Calculated properties

When AcO<sub>3</sub>Sc (R-3c, no. 167) is calculated with HSE06 hybrid DFT, the calculated bandgap is 5.74 eV.
When Br<sub>2</sub>HgO<sub>2</sub>Pb<sub>2</sub> (C2/m, no. 12) is calculated with r2SCAN meta-GGA, the ion-clamped dielectric constant (r²SCAN) is 5.46.
We ran the Bethe-Salpeter equation (on r2SCAN's bands) on BrCl<sub>3</sub> (P2<sub>1</sub>, no. 4) and found that its S<sub>1</sub> exciton binding energy (BSE) is 1.281 eV, its first bright exciton energy above S<sub>1</sub> is 466 meV, its total oscillator strength per unit volume of the lowest-energy bright exciton is 0.29 per nm³, its oscillator strength f of the lowest-energy bright exciton, maximized over light polarization is 0.9 per nm³ and its energy of the lowest singlet exciton relative to the lowest triplet is 585.0 meV.
When NaInTe2 (I4/mcm) is calculated with r2SCAN+rVV10 with independent particles and HSE06's gap, at long wavelengths, the long-wavelength birefringence in the independent-particle approximation is 0.316 and the static refractive index in the independent-particle approximation is 2.86.
When MoTaTe (P4/nmm, no. 129) is calculated with r2SCAN meta-GGA, the spin polarization P of the electric current (P < 0 for minority spin) is 0.0 %, the minimum plasma frequency over all directions is 0.82 eV, the maximum directional plasma frequency ω<sub>p</sub>,max is 4.56 eV, the electron mean free path–resistivity product λρ_0 is 18.8 10⁻¹⁶ Ω m², the best-axis ρλ product is 12.9 10⁻¹⁶ Ω m² and the ρ<sub>0λ</sub> along the worst transport axis is 250.9 10⁻¹⁶ Ω m².
We ran GGA-PBEsol on CaRuGe (P4/nmm) and found that its phonon contribution to the resistivity at T = 300 K along the best-conducting axis is 39.90 μΩ cm, its electrical resistivity anisotropy ratio (max/min) is 4.66, its electron-phonon resistivity at 77 K in the Ziman approximation is 8.73 μΩ cm, its relative temperature coefficient of the electron-phonon resistivity, d(ln ρ)/dT, at 300 K is 0.36 % per K, its Drude transport lifetime τ<sub>tr</sub> at T = 300 K is 18.6 fs and its ħω_p (PBEsol) is 2.21 eV.
When CoGeTc<sub>6</sub> (P-6m2, no. 187) is calculated with anisotropic Eliashberg theory in PBEsol, the T<sub>c</sub> obtained by solving the anisotropic Eliashberg equations is 7.1 K.
When K2LiVO4 (I-4) is calculated with r2SCAN meta-GGA, the magnetic moment is 0.00 μ_B/atom.
When AgAlGe (Ama2, no. 40) is calculated with GGA-PBEsol, the mean atomic volume is 17.3 A^3/atom.
We ran HSE06 hybrid DFT on BaTiS3 (Cmc21) and found that its calculated smallest direct gap is 0.52 eV. Measurements on BaTiS3 (quasi-1D hexagonal, P63cm) find a band gap of 0.35 eV (polarised infrared transmission).
When InSnSr (P6<sub>3</sub>mc, no. 186) is calculated with phonons alone in r2SCAN, at 300 K, the electronic mean free path ℓ at T = 300 K calculated with r²SCAN is 5.3 nm.
We ran HSE06 hybrid DFT on Cs<sub>6</sub>O<sub>2</sub>Te (P-31m, no. 162) and found that its calculated smallest direct gap is 2.58 eV.
We ran r2SCAN, for the best-conducting or the mean polarisation on GaIrTh (P-62m, no. 189) and found that its lowest plasmon energy (best-conducting or mean polarization) is 15.22 eV.
When NaPZn (P4/nmm, no. 129) is calculated with HSE06 hybrid DFT, the static dielectric constant ε<sub>0</sub> is 16.0.
We ran r2SCAN+rVV10 on Cs2ZnCl4 (Pnma) and found that its density is 3.50 g/cm3, its energy relative to competing phases is -22 meV per atom and its crystal binding energy relative to isolated atoms is 3.26 eV/atom. Measurements on Cs2ZnCl4 (Pnma) find a density of 3.329 g/cm³ (pycnometry).
When AlC<sub>2</sub>CaNb<sub>2</sub> (P6<sub>3</sub>/mmc, no. 194) is calculated with r2SCAN meta-GGA, the density is 5.03 g/cm3, the crystal binding energy relative to isolated atoms is 5.92 eV/atom and the N(E<sub>F</sub>) is 0.48 per eV per atom.
We ran r2SCAN+rVV10 on Ba3Pb5S8 (R3m) and found that its E<sub>f</sub> is -1.32 eV/atom.
When PbTi4Cl4 (P-3m1) is calculated with r2SCAN, for the best-conducting or the mean polarisation, the lowest plasmon energy (best-conducting or mean polarization) is 4.57 eV.
When Br<sub>6</sub>Cs<sub>2</sub>HgSr (I4/m, no. 87) is calculated with r2SCAN+rVV10, the magnetic moment is 0.00 μ_B/atom.
We ran HSE06 hybrid DFT on AlCaGeH (P3m1, no. 156) and found that its magnetic moment is 0.00 μ_B/atom.
We ran r2SCAN meta-GGA on HfOsBe2 (Amm2) and found that its calculated smallest direct gap is 0.79 eV.
When Al<sub>2</sub>BeTe<sub>4</sub> (I-4, no. 82) is calculated with r2SCAN+rVV10 (remark: without LO-TO splitting), the highest Γ-point phonon frequency is 454 cm⁻¹.
When Br<sub>4</sub>SeW (Cc, no. 9) is calculated with HSE06 with spin-orbit coupling, the HSE06 linear spin-splitting constant α<sub>VBM</sub> is 0.26 eV Å, the overall uniaxial spin fraction at the conduction band minimum in HSE06 is 90 %, the HSE06 lowest direct band gap minus fundamental band gap, both including spin–orbit coupling is 0.06 eV, the overall single-axis fraction of the VBM spin texture (HSE06) is 88 % and the valley splitting energy at the top of the valence band with the HSE06 hybrid functional is 0.000 meV.
We ran r2SCAN meta-GGA on As<sub>5</sub>Ca<sub>2</sub>Cu<sub>6</sub> (I4/mmm, no. 139) and found that its magnetic moment is 0.00 μ_B/atom.
We ran GW (G0W0 from r2SCAN) on Cl<sub>3</sub>Lu (Cmcm, no. 63) (start: r²SCAN) and found that its calculated bandgap is 6.25 eV.
We ran r2SCAN meta-GGA on Cl<sub>8</sub>Mg<sub>3</sub>Na<sub>2</sub> (R-3m, no. 166) and found that its electronic part of the relative permittivity (ε<sub>el</sub>) is 2.54, its minimum optical vibrational frequency is 93 cm⁻¹, its maximum phonon frequency ω<sub>max</sub> at Γ (with NAC) is 376 cm⁻¹ and its frequency of Na vibrating in phase with its periodic images is 152 cm⁻¹.
When SrAl2Te4 (I422) is calculated with HSE06 hybrid DFT, the calculated bandgap is 2.21 eV.
We ran HSE06 with spin-orbit coupling on Bi<sub>2</sub>CdGeO<sub>6</sub> (Cc, no. 9) and found that its Rashba parameter at the conduction band minimum (HSE06) is 0.65 eV Å, its uniaxial spin fraction at the CB edge (HSE06) is 82 %, its overall uniaxial spin fraction at the conduction band minimum in HSE06 is 73 %, its valley splitting energy at the top of the valence band with the HSE06 hybrid functional is 0.000 meV and its HSE06 lowest direct band gap minus fundamental band gap, both including spin–orbit coupling is 0.02 eV.
When In<sub>2</sub>LiRh (Fm-3m, no. 225) is calculated with anisotropic Eliashberg theory in PBEsol, the T<sub>c</sub> obtained by solving the anisotropic Eliashberg equations is 0.0 K.
We ran r2SCAN meta-GGA on Br<sub>3</sub>Rb (C2/m, no. 12) and found that its density is 3.52 g/cm3 and its crystal binding energy relative to isolated atoms is 2.21 eV/atom.
We ran DD-r2SCANH with spin-orbit coupling on GaHf<sub>2</sub>N<sub>5</sub>Sr<sub>2</sub> (P3m1, no. 156) and found that its calculated bandgap is 1.66 eV.
When Tl2InBr2Cl (P-3m1) is calculated with r2SCAN+rVV10, the magnetic moment is 0.00 μ_B/atom.